Simulation summary

Formula, Space group, Case, Method, Result, experiment
Sc2CrPd9, "P4/mmm, #123", -, PBEsol, density of states N(E) averaged over approximately E_F ± 0.4 eV 0.845 states/eV per atom; spin polarization near the Fermi level 26.34 %; max. atomic spin moment m_s 2.675 Bohr magnetons, -
MgV2O4, "Cmcm, #63", spins alternating (010) planes, PBEsol, density of states N(E) averaged over approximately E_F ± 0.4 eV 0.589 states/eV per atom; max. atomic spin moment m_s 1.240 Bohr magnetons; relative energy vs. FM start -54.25 meV per V atom, "MgV2O4 (tetragonally distorted spinel, I-4m2): ordered moment = 0.47 μB (for V, neutron diffraction)"
Cu3AsTe4, "Pmn2_1, #31", +1.5% biaxial strain in the (001) plane, PBEsol, density of states N(E) averaged over approximately E_F ± 0.4 eV 0.458 states/eV per atom; energy relative to the unstrained structure 3.616 meV/atom; mean in-plane normal stress in the tension-positive convention 1.556 GPa, -
VNiSi, Pnma, -, vdW-DF3-opt1, density of states N(E) averaged over approximately E_F ± 0.4 eV 0.785 states/eV per atom, -
Nb6Zn7, "R-3m, #166", -, PBEsol, density of states N(E) averaged over approximately E_F ± 0.4 eV 0.664 states/eV per atom, -
MoAu5, "P2/m, #10", +1.6% biaxial strain in the (001) plane, HSE06, density of states N(E) averaged over approximately E_F ± 0.4 eV 0.323 states/eV per atom; max. atomic spin moment m_s 2.711 Bohr magnetons, -
Lu2Ru2O7, "Fd-3m, #227", -, rSCAN, density of states N(E) averaged over approximately E_F ± 0.4 eV 0.233 states/eV per atom; spin polarization near the Fermi level -94.96 %; max. atomic spin moment m_s 1.605 Bohr magnetons, -
ordered HfSe0.5S0.5, "P-3m1, #164", on the lattice of Ti2SeS, r2SCAN, density of states N(E) averaged over approximately E_F ± 0.4 eV 0.380 states/eV per atom, -
W5Se8, "C2/m, #12", on the lattice of W5Te8, PBEsol, density of states N(E) averaged over approximately E_F ± 0.4 eV 0.630 states/eV per atom, -
Nb2W2S7Se, P3m1, +5.4% shear strain between [1-100] and [0001], LDA, density of states N(E) averaged over approximately E_F ± 0.4 eV 0.379 states/eV per atom, -
La3O8, P-62m, -, TASK, density of states N(E) averaged over approximately E_F ± 0.4 eV 1.276 states/eV per atom, -
C18H12AgS12, P-1, -, SOGGA, density of states N(E) averaged over approximately E_F ± 0.4 eV 0.135 states/eV per atom, -